Calculated properties

| Formula | Space group | Case | Theory | Remark | Result | observed |
|---|---|---|---|---|---|---|
| ScV2 | P6/mmm | - | DFT (PBEsol) | - | formation enthalpy 0.28 eV atom⁻¹ | - |
| TaMn2Ga | No. 123 | +3.6% (001) biaxial strain | DFT (PBEsol) | - | orbital magnetic moment μL of the most magnetic species 0.043 μ_B; strain energy per atom 26.32 meV atom⁻¹; mean biaxial stress (tension positive) 9.425 GPa | - |
| PtCu3Al6 | No. 156 | - | DFT (r2SCAN) | - | atomic volume 15.0 Å³ per atom | - |
| Ta2MoGe2Si4 | No. 5 | pressure: 6 GPa | rVV10 | - | reflectance (589 nm) 54.08 %; refractive index n (λ = 589 nm) 5.236; extinction coefficient at 589 nm 2.593; refractive index n (λ = 193 nm) 1.828; extinction coefficient at 193 nm 3.625 | - |
| Mo4GeC2As | No. 187 | - | MACE-MPA-0 (machine-learned potential) | - | lowest zone-center optical phonon frequency (negative if imaginary) 69.53 cm⁻¹ | - |
| CaMn2O3 | No. 65 | lattice fixed to that of CaCu2O3 | DFT (r2SCAN) | - | theoretical band gap Eg 0.00 eV | - |
| Sn2BiNbO6 | No. 146 | - | r²SCAN+rVV10 | - | theoretical band gap Eg 2.02 eV | - |
| Mg4HfSiO8 | No. 156 | - | DFT (PBEsol) | - | formation enthalpy -2.80 eV atom⁻¹ | - |
| TaSn2S4Se2 | No. 12 | - | r²SCAN+rVV10 | - | avg. NN distance at the Ta site (6 neighbors) 2.524 Å | - |
| MgZn2O3 | No. 164 | +0.8% (0001) biaxial strain | hybrid DFT (HSE06) | - | theoretical band gap Eg 3.28 eV | MgZn2O3 (alloy, P63mc): band gap = 3.99 eV (film, optical transmission) |
| NaLi2AcP2 | No. 164 | uniaxial [0001] strain of +0.8% | DFT (r2SCAN) | doubtful: the cell may not be fully relaxed | strain energy per atom 0.393 meV atom⁻¹; stress along the uniaxial loading direction (positive for tension) 0.419 GPa | - |
| B2PAs | Cm | - | DFT (r2SCAN) | - | theoretical band gap Eg 1.21 eV | - |
| spinel Ni2GeO4 | - | uniaxial [110] strain of +3% | DFT (r2SCAN) | - | maximum spin magnetic moment on a single atom 1.662 μ_B; strain energy per atom 6.146 meV atom⁻¹; stress along the uniaxial loading direction (positive for tension) 6.851 GPa | unstrained Ni2GeO4 (cubic, Fd-3m): ordered moment = 2.2 μB (for Ni, 4.2 K) |
| LaY2O4 | No. 63 | -1.5% (001) biaxial strain | DFT (PBEsol) | doubtful: the average over energy may be far from the value at the Fermi level itself, and can even change the other way | density of states N(E) averaged over approximately EF ± 0.4 eV 0.218 states/eV per atom | - |
| MnBiO3 | No. 221 | - | LDA (VWN) | - | density of states N(E) averaged over approximately EF ± 0.2 eV 0.334 states/eV per atom; spin polarization ratio near the Fermi energy -34.71 %; maximum spin magnetic moment on a single atom 3.113 μ_B | MnBiO3 (monoclinic perovskite, C2): ordered moment = 3.2 μB (for Mn, 20 K, neutron powder diffraction) |
| C6H6Br2N2O | P-1 | - | SOGGA11 | doubtful: it includes the strain energy of another functional's geometry | formation enthalpy -0.06 eV atom⁻¹ | - |